DFT results

Task: estimate the PBE+D3(BJ) result for the tungsten telluride WTe2 [Pmn21].
Answer: lattice parameter a 3.484 Å, lattice parameter b 6.264 Å, unit-cell edge length c 13.64 Å, calculated density 9.800 g cm⁻³, mean nearest-neighbour distance 2.746 Å and mean layer spacing 6.819 Å
When WTe2 (Pmn21) is measured, a = 3.496, b = 6.282, c = 14.073 Å (orthorhombic Td, earlier experimental lattice parameter, on the paper's own axes) and the density is 9.44 g/cm³ (orthorhombic).

Task: estimate the PW91 result for the (11-20) surface of cadmium indium aluminum oxide CdInAlO4 [R3m] (5.0-Å-thick slab).
Answer: CBM depth below vacuum 4.71 eV

Task: estimate the SevenNet-l3i5 (machine-learned potential) result for ordered Ga0.8Al0.2P0.8Sb0.2 [Cm].
Answer: speed of sound (shear waves, polycrystal) 2.968 km s⁻¹ and Debye temperature Θ_D from the average sound velocity 349.0 K

Task: estimate the HSE06@PBE result for Mo substituting for W in WO3 [Cmcm] (1 in 8).
Answer: calculated maximum bandgap in the neighbourhood of the Fermi energy 2.964 eV and calculated occupied-unoccupied gap 2.964 eV
Experimentally, WO3 (P21/c) has a band gap of 2.7 eV (n-type).

Task: estimate the SevenNet-l3i5 (machine-learned potential) result for substitutional P on the O site (PO) (next to 1 Nb and 1 Ta) in tantalum niobium oxide TaNbO5 [P21/m] (substituted fraction x = 1/20).
Answer: substitutional energy 5.71 eV

Q: What does DFT-PBEsol give for the (001) surface of NiCu2 intermetallic [I4/mmm] (21.1-Å-thick slab)?
A: The work function φ is 4.77 eV.

Q: What does PBE+D3 give for the neutral Zn vacancy (VZn) in MgO4SiZn [Imma] (28 atoms per supercell)?
A: The net spin magnetic moment per cell is 1.958 μB and the maximum local spin moment is 0.244 μB.

Task: estimate the DFT-PBEsol result for ordered InP0.5Sb0.5 [P3m1].
Answer: lattice parameter a 4.368 Å, unit-cell edge length c 7.220 Å, calculated density 5.322 g cm⁻³, mean nearest-neighbour distance 2.622 Å and smallest interatomic separation 2.553 Å

Task: estimate the DFT-PBEsol result for the (100) surface of Li2AgCd intermetallic [F-43m] (11.4-Å-thick slab).
Answer: mean nearest-neighbour distance 2.736 Å, slab thickness d between the centres of the outermost atoms 9.219 Å and smallest interatomic separation 2.691 Å

Task: estimate the DFT-r2SCAN result for Ta2ZrN3 [P-62m].
Answer: electronic DOS in a window of about ±0.2 eV centered on the Fermi energy 0.232 states/eV per atom

Task: estimate the r2SCAN+rVV10 result for half-Heusler CoSbTa.
Answer: electronic DOS in a window of about ±0.2 eV centered on the Fermi energy 0.977 states/eV per atom and average electron speed at the Fermi level 3.102 10⁵ m/s

Task: estimate the DFT (LDA) result for a sheet of BN [P-6m2] (1 layer).
Answer: CBM depth below vacuum 1.49 eV
When BN (cubic, F-43m) is measured, the electron affinity is -0.3 eV.

Task: estimate the r2SCAN+D3(BJ) result for the (110) surface of LiAg2Cd intermetallic [Fm-3m] (4.7-Å-thick slab) (remark: doubtful: it includes the strain energy of another functional's geometry).
Answer: surface energy 0.97 J/m^2

Q: What does DFT-PBE give for the molybdenum silicide MoSi [P213]?
A: The lattice parameter a is 4.875 Å, the calculated density is 7.112 g cm⁻³, the mean nearest-neighbour distance is 2.441 Å and the smallest interatomic separation is 2.441 Å.

Q: What does DFT-PBEsol give for the (100) surface of AsIn3P2 [I-4m2] (8.4-Å-thick slab)?
A: The mean nearest-neighbour distance is 2.539 Å, the slab thickness d between the centres of the outermost atoms is 6.899 Å and the smallest interatomic separation is 2.510 Å.

Task: estimate the TPSS result for the molybdenum iridium oxide MoIrO4 [P21/c] (remark: doubtful: it includes the strain energy of another functional's geometry).
Answer: ΔE_f -1.29 eV/atom

Q: What does DFT-PBE give for the (11-20) surface of ordered PbTe0.5S0.5 [R-3m] (4.4-Å-thick slab) (remark: doubtful: it includes the strain energy of another functional's geometry)?
A: The surface energy is 0.15 J/m^2.

Q: What does HSE06@PBE give for CdClHO [P63mc]?
A: The calculated minimum direct band gap is 3.915 eV.

Q: What does rSCAN give for ordered AgGaSe0.5S1.5 [C2] (remark: doubtful: it includes the strain energy of another functional's geometry)?
A: The ΔE_f is -0.61 eV/atom.

Task: estimate the PET-OMat-S+D3(BJ) (machine-learned potential) result for substitutional Ge on the Ga site (GeGa) (site 1 of 4) in ordered GaSe0.75S0.25 [P3m1] (substituted fraction x = 1/16).
Answer: substitutional energy 1.33 eV

Q: What does DFT-PBEsol give for Pd substituting for Ru in CsCl-type RuSi [Pm-3m] (12.5% Pd)?
A: The electronic DOS in a window of about ±0.4 eV centered on the Fermi energy is 0.357 states/eV per atom.

Q: What does DFT-PBE give for Al3N2P [P3m1]?
A: The B_0 is 124 GPa.

Q: What does DFT (LDA) give for the (001) surface of rutile GeO2 (4.3-Å-thick slab)?
A: The valence band maximum below the vacuum level is 6.98 eV.

Task: estimate the DFT-PBE result for GeLi4O4 [Cmcm].
Answer: total (electronic + ionic) dielectric constant 7.4
Experiment gives it a static permittivity of 6.99 (powder, Hakki-Coleman microwave resonator).

Q: What does HSE06@PBE give for the (100) surface of Cd3SeTe2 [Imm2] (4.5-Å-thick slab)?
A: The valence band maximum below the vacuum level is 5.91 eV.

Q: What does r2SCAN+D3(BJ) give for the neutral Ge vacancy (VGe) in tetragonal CdCu2GeSe4 (32 atoms per supercell)?
A: The maximum local spin moment is 0.003 μB.

Q: What does HSE06@PBE give for STeW [P63mc]?
A: The calculated band-gap energy is 0.86 eV.

Q: What does DFT-HSE06 give for neutral F in an interstitial position (F_i) in cuprite Cu2O (24 atoms per supercell) (remark: doubtful)?
A: The calculated maximum bandgap in the neighbourhood of the Fermi energy is 1.034 eV and the net spin magnetic moment per cell is 0.999 μB.
Experiment gives undoped Cu2O (Pn-3m) a band gap of 2.17 eV.

Task: estimate the DFT-PBEsol result for Zr substituting for Lu in LuH3O3 [P63] (1 in 4).
Answer: net spin magnetic moment per cell 0.958 μB and maximum local spin moment 0.044 μB

Task: estimate the PBE+D3(BJ) result for GeSSe [P2/m].
Answer: atomic volume 20.9 Å³/atom

Q: What does PET-OMat-S (machine-learned potential) give for the cobalt copper gallium arsenide CoCuGaAs [Pmn21] (remark: without LO-TO splitting)?
A: The ω_max(Γ) is 270 cm^-1.

Task: estimate the PET-OMat-S (machine-learned potential) result for HfMoCN [P3m1].
Answer: ΔE_f -0.69 eV/atom